DFT results

formula, symmetry, system, method, V/N [Å3/atom], measured
orthorhombic RhAl, No. 65, -, DFT-LDA, 12.9, -
Sr5Mg, P-6m2, -, MS1, 52.5, -
chalcopyrite CdGeP2, I-42d, -, DFT-LDA, 21.6, volume = 22.15 Å³/atom (diffraction)
monoclinic Cd2Si2AsSb3, No. 5, -, DFT (r2SCAN), 28.6, -
trigonal AlIn5As2Sb4, No. 156, -1% biaxial strain in the (0001) plane, DFT (PBEsol), 31.0, -
hexagonal Ag3Ni2Ti3, No. 189, -, DFT (r2SCAN), 15.3, -
SnGePAs, R3m, -, r2SCAN+SOC, 25.0, -
tetragonal ZnSrGeS4, No. 82, -, vdW-DF-cx, 23.4, -
Ga3P2As, I-4m2, -2% biaxial strain in the (001) plane, SCAN, 20.5, -
tetragonal SrHfO3, I4/mcm, +1.5% biaxial strain in the (100) plane, DFT (r2SCAN), 13.9, -
cubic Zr3Si, No. 223, -, DFT-LDA, 19.0, -
PtAu3, C2/m, -, SG4, 16.4, -
rhombohedral CdGeBr6, No. 148, -, r2SCAN+rVV10, 27.4, -
rhombohedral SnLa2MgO6, No. 148, +0.8% uniaxial strain along [0001], optPBE-vdW, 13.3, -
CaWO4, I41/a, -3% uniaxial strain along [001], OFR2, 12.6, "unstrained CaWO4 (I41/a): volume = 13.04 Å³/atom (298 K, diffraction)"
monoclinic Sc4Se3Te3, No. 8, -, r2SCAN+D3(BJ), 26.6, -
monoclinic CdCaSr4O6, No. 12, -, hybrid DFT (HSE06), 15.8, -
cubic Ru3Pt, No. 221, -, DFT (r2SCAN), 13.9, -
monoclinic PtHf2Se3Te3, No. 8, -3% uniaxial strain along [010], r2SCAN+D3(BJ), 26.5, -
cubic InCuAgSc, No. 216, -, SCAN, 17.4, -
SrTiSb, I4/mmm, -0.5% biaxial strain in the (110) plane, OFR2, 26.7, -
Hf3Ti2In, Cmmm, at 3 GPa, r2SCAN+D3(BJ), 19.5, -
BaAcGaO4, I4mm, -, r2SCAN+D3(BJ), 14.5, -
monoclinic Zn2CaSrTe2O10, No. 5, -, DFT (r2SCAN), 13.2, -
tetragonal Ta2SrK2O7, No. 139, -, DFT (PBEsol), 14.3, volume = 14.42 Å³/atom (diffraction)
galena (lead sulfide), No. 225, +1% uniaxial strain along [110], hybrid DFT (HSE06), 26.7, unstrained PbS (Fm-3m): volume = 26.15 Å³/atom (diffraction)
orthorhombic InPS3, No. 36, -, HSE06+D3(BJ), 19.8, -
GaCsS2-mC16, No. 15, -, r2SCAN+SOC, 31.6, volume = 30.83 Å³/atom (diffraction)
rhombohedral Ag3Ni2, No. 166, -, r2SCAN+rVV10, 14.4, -
A15 PtTa3, -, -, hybrid DFT (HSE06), 17.2, -
orthorhombic ZnRbKSe2, No. 46, -, N12, 30.7, -
hexagonal molybdenum mononitride (MoN), No. 194, -1.2% biaxial strain in the (10-10) plane, hybrid DFT (HSE06), 9.6, unstrained MoN (P63mc): volume = 10.01 Å³/atom (diffraction)